| formula | space group | case | method | remark | result | experiment |
|---|---|---|---|---|---|---|
| spinel CdIn2O4 | Fd-3m, no. 227 | temperature: 300, mass of: In, mass: 178.0 | Boltzmann equation in the hybrid HSE06, with In's mass set to 178 | - | direction-averaged lattice thermal conductivity κ_lat at room temperature from the HSE06 phonon BTE with one element's atomic mass altered 16.66 W/m·K; phonon thermal conductivity κph in the best heat-conducting direction at room temperature from HSE06 Boltzmann transport, with the mass of one atomic species altered 16.66 W/m·K; smallest eigenvalue of κ_lat (HSE06, phonon BTE, T = 300 K, one element's mass altered) 16.66 W/m·K; lattice thermal conductivity anisotropy ratio κ_max/κ_min at room temperature (BTE, HSE06, one element's mass changed) 1.00; average κL without isotope scattering at room temperature (HSE06 BTE, one element's mass modified) 16.78 W/m·K; average fractional linewidth Γ/ω at room temperature from the HSE06 phonon BTE with a fictitious mass for one atomic species 1.47 % | - |
| orthorhombic TiMoN2 | Pmmn, no. 59 | - | time-dependent LDA | - | main EELS peak energy (TDDFT) 26.9 eV | - |
| tetragonal Li2ZnSiTe4 | I-4, no. 82 | - | r²SCAN+rVV10 | - | formation energy from the elements -0.6 eV/atom | - |
| orthorhombic ordered Mg0.75Zn0.25S | Pmn21, no. 31 | temperature: 300 | Boltzmann equation in r²SCAN+rVV10 | - | direction-averaged lattice thermal conductivity κL at room temperature from dispersion-corrected r2SCAN 13.52 W/m·K; lattice thermal conductivity along the least conductive direction at room temperature (BTE, r2SCAN) 11.93 W/m·K; κL anisotropy (max/min) at room temperature from the r²SCAN phonon BTE 1.20; mean relative phonon linewidth at room temperature (BTE, r2SCAN) 0.85 %; coherence fraction κC/(κP + κC) at room temperature from r2SCAN BTE calculations 1.46 % | - |
| cubic Ba6HfO8 | Fm-3m, no. 225 | temperature: 300, mass of: Ba, mass: 87.6 | Boltzmann equation in r²SCAN, with Ba's mass set to 87.6 | - | r2SCAN Boltzmann-transport lattice thermal conductivity κ_lat at room temperature, averaged over x, y and z, with the mass of one element artificially changed 2.06 W/m·K; r2SCAN Boltzmann-transport lattice thermal conductivity κl along the best-conducting direction at room temperature after mass substitution on one element 2.06 W/m·K; r2SCAN BTE phonon thermal conductivity κph in the direction of poorest heat conduction at room temperature, with one element assigned a different mass 2.06 W/m·K; κL,max/κL,min at room temperature (r²SCAN, BTE, mass of one element modified) 1.00; orientationally averaged lattice thermal conductivity κl at room temperature with monoisotopic elements and mass substitution on one species (Peierls–Boltzmann equation, r2SCAN) 2.06 W/m·K; r²SCAN BTE mode-averaged phonon linewidth normalized by frequency at room temperature with mass substitution on one element 5.99 % | - |
| MgAl2O4 | Imma | - | a fit to the RPA's screening (on r²SCAN's bands) | - | screening parameter 1.48 Å⁻¹ | - |
| orthorhombic CuInTeS | I212121, no. 24 | - | HSE06 | - | theoretical minimum vertical gap between the valence and conduction bands 0.92 eV; ρ 5.44 g/cm³; energy relative to the most stable decomposition products 48 meV/atom | - |
| orthorhombic CdVO3 | Pnma, no. 62 | - | r²SCAN+rVV10 | the magnetic order is undecided | net magnetization 0.2 μB/atom | net moment = 0.2 μB/atom (roughly, at 2 K, by SQUID magnetometry, on a polycrystal) |
| Zr4Zn2O | C2/m | (31-1) surface | PBEsol | - | work function φ 3.9 eV | - |
| Dy2Sn2O7 | Fd-3m | temperature: 300 | r²SCAN | - | phonon thermal conductivity κph in the direction where it is highest, from the Boltzmann equation with r2SCAN at room temperature 3.41 W/m·K; lattice contribution to the thermal conductivity at room temperature (directional average, single isotope per element, r2SCAN + BTE) 3.42 W/m·K; four-phonon (4ph) share of scattering among the phonons responsible for heat transport at room temperature from the Peierls–Boltzmann equation in r2SCAN 14.9 %; mean free path above which phonons carry half of the heat at room temperature (Boltzmann transport, r²SCAN) 38.2 nm; lattice thermal conductivity κa at room temperature from r2SCAN BTE calculations 3.41 W/m·K; lattice contribution to the thermal conductivity along b at room temperature (Boltzmann transport, r2SCAN meta-GGA) 3.41 W/m·K | - |
| orthorhombic ordered In0.5Ga0.5N | Pmc21, no. 26 | - | r²SCAN | - | G 78 GPa; Young's modulus of elasticity 202 GPa | - |
| monoclinic Ba2ZnO3 | C2/c, no. 15 | - | HSE06 | - | theoretical minimum vertical gap between the valence and conduction bands 4.50 eV | - |
| monoclinic Pd8Au2Al | C2/m, no. 12 | - | r²SCAN | - | phonon-limited resistivity at room temperature along the most conductive direction (r2SCAN) 10.33 μΩ-cm | - |
| hexagonal AlB2 | P6/mmm, no. 191 | - | phonons alone in r²SCAN, at 300 K | - | r2SCAN electron mean free path at room temperature, including any spin-orbit correction 27.3 nm; intrinsic (phonon-limited) resistivity ρe-ph at room temperature (r²SCAN plus SOC correction, if any) 3.96 μΩ-cm | - |
| V2NH | R-3m | - | r²SCAN, with independent particles | - | extinction coefficient k of the film at 365 nm 3.79; thin-film refractive index (n) at λ = 365 nm 2.48 | - |
| rock-salt ScS | Fm-3m, no. 225 | - | r²SCAN | - | electron-phonon resistivity at room temperature along the direction of highest conductivity 31.75 μΩ-cm | - |